Simulation summary

At the r2SCAN+U level, orthorhombic K$_{2}$FeF$_{5}$ [Pnma] shows a volume per atom of 15 Å³ per atom. Measurements on it find a volume of 15.15 Å³/atom (296 K, diffraction). At the DFT-r2SCAN level, BaMn2Ge2 [I4/mmm] shows an elastic shear modulus of 46.3 GPa, an elastic modulus of 109 GPa, a Poisson's ratio σ of 0.18, a volumetric mass density of 5.94 g/cm³, a bulk modulus (K) of 57.1 GPa and a universal anisotropy of 0.30. According to DFT-r2SCAN, RhIr3 [I4/mmm] has a 400–700 nm absorption cross section per volume of a sphere in water in the small-particle limit of 6.6 μm²/μm³ and a 700–1350 nm absorption cross section per volume of a sphere in water in the small-particle limit of 1.8 μm²/μm³. At the r2SCAN+U level, monoclinic Nd$_{2}$CuGe$_{2}$O$_{8}$ [Cm] shows a maximum atomic-sphere spin moment excluding 4f moments of 0.67 μ_B, a mean spin-splitting energy over the uppermost 1 eV of the occupied bands of 0.012 eV, an average spin splitting within 1 eV above the conduction band minimum of 0.002 eV and a relative energy of the lowest-lying non-altermagnetic spin structure (lowest altermagnet taken as zero) of -0.1 meV per magnetic atom.